Co7 Sn1 [Fm-3m, #225] was studied in OFR2, where its magnetization M equals 1.30 μ_B/atom.
Within r²SCAN, Ga8 Ru1 U2 [P4/mmm, #123] (+1.6% [001] uniaxial strain) (remark: not the ground state; doubtful) is found to have a magnetization M of 0.46 μ_B/atom.
Ca3 Fe2 Nb1 S9 [P-3m1, #164] was studied in GGA-PBEsol, where its magnetization M equals 0.43 μ_B/atom.
Re2MoSe2Te4 [P3m1] was studied in TASK, where its magnetization M equals 0.20 μ_B/atom.
Ni4 Pt1 Zn1 [Cmmm, #65] (ferromagnetic (001) planes stacked antiferromagnetically) was studied in GGA-PBEsol (remark: doubtful), where its magnetization M equals 0.00 μ_B/atom.
Co2 Cu1 In1 [P4/mmm, #123] was studied in GGA-PBEsol (remark: doubtful: it relaxed to a cell whose proportions differ from the given one's by over 8%), where its magnetization M equals 0.57 μ_B/atom.
Co5 Zr1 [F-43m, #216] (-1.2% [111] uniaxial strain) was studied in r²SCAN, where its magnetization M equals 1.27 μ_B/atom.
Within r²SCAN, USAs [P4/nmm] is found to have a magnetization M of 0.89 μ_B/atom. In the lab, it shows a saturation moment per atom of 0.39 μB (4.2 K, spontaneous moment from easy-axis magnetisation).
Within PBEsol+U, Bi1 Fe1 O6 Y2 [R3, #146] (remark: not the ground state) is found to have a magnetization M of 0.50 μ_B/atom.
VO2(R) (strained +1.5% in shear between [001] and [100]) was studied in LDA+SOC, where its magnetization M equals 0.30 μ_B/atom.
Within r2SCAN+rVV10, MgMnRhPt [F-43m] is found to have a magnetization M of 1.14 μ_B/atom.
Within r²SCAN, Mn3CoNi4 [P4/mmm] (+1.5% biaxial strain in the (001) plane) is found to have a magnetization M of 1.90 μ_B/atom.
CuMnO2 [P-1] was studied in MS2, where its magnetization M equals 0.00 μ_B/atom.
FeCoPd4Ni10 [C2/m] (+1% uniaxial strain along [010]) was studied in r²SCAN, where its magnetization M equals 0.83 μ_B/atom.
VMo2TaSe8 [P3m1] (+1.5% uniaxial strain along [11-20]) was studied in LDA, where its magnetization M equals 0.07 μ_B/atom.
Within GGA-PBEsol, Co1 Pd4 Pt3 [C2/m, #12] is found to have a magnetization M of 0.46 μ_B/atom.